{"compound": "tetragonal ZnMoS4", "space_group": "I-4, No. 82", "method": "r²SCAN", "volume [Å³/atom]": 24.7}
{"compound": "orthorhombic CaSeO4 (calcium selenate)", "space_group": "Pbcn, No. 60", "method": "r²SCAN", "net moment [μB/atom]": 0.00}
{"compound": "monoclinic Sr2CuNiCoFeN4", "space_group": "P2_1/m, No. 11", "method": "r²SCAN", "largest atomic moment [μB]": 1.89, "magnetisation [T]": 0.00}
{"compound": "orthorhombic Nb2MoO6", "space_group": "Pna2_1, No. 33", "method": "r²SCAN", "net moment [μB/atom]": 0.00}
{"compound": "tetragonal Co3Si5", "space_group": "P-4n2, No. 118", "method": "r²SCAN", "density [g/cm³]": 5.59, "energy above competing phases [meV/atom]": 324, "cohesive energy [eV/atom]": 4.79, "states at Fermi level [per eV per atom]": 0.55}
{"compound": "monoclinic Ag2RhSiSe5", "space_group": "P2_1, No. 4", "method": "r²SCAN+rVV10", "volume [Å³/atom]": 22.4}
{"compound": "monoclinic RhRu2O6", "space_group": "C2/m, No. 12", "method": "r²SCAN", "density [g/cm³]": 7.21, "energy above competing phases [meV/atom]": 76, "cohesive energy [eV/atom]": 4.96, "states at Fermi level [per eV per atom]": 0.36}
{"compound": "NbSeF2", "space_group": "P4/nmm", "method": "r²SCAN+rVV10", "density [g/cm³]": 4.42, "energy above competing phases [meV/atom]": 109, "cohesive energy [eV/atom]": 5.14}
{"compound": "tetragonal HgZnAs4", "space_group": "P4_1, No. 76", "method": "HSE", "calculated band gap [eV]": 1.10}
{"compound": "GeS2", "space_group": "I41", "experimental value": "GeS2 (I-42d): volume = 22.88 Å³/atom (diffraction)", "method": "HSE", "volume [Å³/atom]": 60.7}
{"compound": "PbSnS2", "space_group": "R-3m", "system": "(10-17) surface", "method": "r²SCAN+rVV10", "ionization energy [eV]": 4.41}
{"compound": "orthorhombic NiGeRuO5", "space_group": "Pnma, No. 62", "method": "r²SCAN+U", "volume [Å³/atom]": 11.7}
{"compound": "orthorhombic CsBeVS3", "space_group": "Cmcm, No. 63", "method": "HSE", "energy of formation [eV/atom]": -1.34}
{"compound": "monoclinic KTlRhMo2O3(PO4)3", "space_group": "P2_1/m, No. 11", "method": "r²SCAN+U", "net moment [μB/atom]": 0.00}
{"compound": "LiSr8Ti4Os3O24", "space_group": "Pm-3m", "method": "r²SCAN+U", "density [g/cm³]": 6.37, "states at Fermi level [per eV per atom]": 0.053}
{"compound": "HoMgPS", "space_group": "P3m1", "system": "no spin", "method": "r²SCAN+rVV10", "energy of formation [eV/atom]": -1.69}
{"compound": "orthorhombic NaSrVO4", "space_group": "Cmcm, No. 63", "method": "r²SCAN", "net moment [μB/atom]": 0.00}
{"compound": "Ge2Se3", "space_group": "R-3m", "method": "rev-vdW-DF2", "energy of formation [eV/atom]": -0.20}
{"compound": "orthorhombic FePtSi2", "space_group": "Pmn2_1, No. 31", "method": "r²SCAN", "bulk modulus [GPa]": 171}
{"compound": "orthorhombic InTa3N6", "space_group": "Amm2, No. 38", "system": "spin-paired calculation", "method": "r²SCAN", "density [g/cm³]": 9.11, "cohesive energy [eV/atom]": 6.49}
{"compound": "ZnNiBO4", "space_group": "Pnma", "method": "r²SCAN+U", "bulk modulus [GPa]": 183}
{"compound": "tetragonal Ta3Al3Bi4", "space_group": "P4/mmm, No. 123", "method": "r²SCAN+rVV10", "density [g/cm³]": 10.45, "energy above competing phases [meV/atom]": 276, "cohesive energy [eV/atom]": 4.56, "states at Fermi level [per eV per atom]": 0.50}
{"compound": "Cu8Bi", "space_group": "P-3", "method": "r²SCAN", "density [g/cm³]": 9.27, "energy above competing phases [meV/atom]": 20, "cohesive energy [eV/atom]": 3.70, "states at Fermi level [per eV per atom]": 0.28}
{"compound": "CdTe", "space_group": "R-3", "system": "(11-20) surface", "method": "r²SCAN+rVV10", "surface energy [J/m2]": 0.19}
{"compound": "monoclinic GeIrO3", "space_group": "Pm, No. 6", "method": "r²SCAN", "volume [Å³/atom]": 10.3}
{"compound": "RuIrO3", "space_group": "R32", "method": "r²SCAN", "energy of formation [eV/atom]": -0.70}
{"compound": "orthorhombic AlOI (aluminum oxyiodide)", "space_group": "Pca2_1, No. 29", "method": "HSE", "calculated band gap [eV]": 2.80}
{"compound": "cubic NaBaTiTaO6", "space_group": "F-43m, No. 216", "method": "HSE", "net moment [μB/atom]": 0.00}
{"compound": "rhombohedral Lu2O3 (lutetium oxide)", "space_group": "R-3c, No. 167", "experimental value": "Lu2O3 (cubic, Ia-3): density = 9.42 g/cm³ (293 K)", "method": "r²SCAN", "density [g/cm³]": 9.72, "cohesive energy [eV/atom]": 7.25}
{"compound": "orthorhombic CoRhSi", "space_group": "Pnma, No. 62", "method": "r²SCAN", "volume [Å³/atom]": 12.0}
{"compound": "PtSiSb2", "space_group": "P31", "method": "r²SCAN+rVV10", "energy of formation [eV/atom]": -0.33}
{"compound": "tetragonal MnPdPt2(001)", "space_group": "P4/mmm, No. 123", "method": "r²SCAN", "surface energy [J/m2]": 1.94}